DFT results

calcium metaborate (P6_3, hexagonal)
functional: DFT (r2SCAN)
cell volume per atom: 9 Å³/atom
observed: CaB2O4 (Pccn): volume = 10.35 Å³/atom (diffraction)

Al5ZrHfSi (Imm2, orthorhombic)
functional: DFT (r2SCAN)
total magnetic moment per atom: 0.0 μ_B/atom